Computed values

formula	symmetry	system	observed	method	remark	IP [eV]
PbPt2S3Se5Sn	-	2D form	-	HSE03	doubtful	6.2
Mg2CaCl6	C2/m	sheet, 1 layer	-	PBE+D3(BJ)	-	8.2
rock salt FNa	-	(110)-oriented surface, 11.3 Å film	-	DFT-r2SCAN	-	6.6
zinc-blende GaSb	F-43m	(110) surface, 8.6 Å film	ionisation energy = 4.91 eV ((110) face)	DFT-HSE06	-	4.9
zinc-blende ZnS	F-43m	(110) surface, 9.5 Å film	ionisation energy = 7.5 eV ((110) face, photoemission)	HSE06@PBE	-	6.8
Sb2Se2Te	-	2D form	-	PBEsol+D3(BJ)	-	5.6
Cs2PdF6	Fm-3m	(110) surface, 9.5 Å film	-	DFT-r2SCAN	-	7.6
BiO3Y	P3m1	(11-20)-oriented surface, 7.5 Å film	-	HSE06@PBE	-	5.2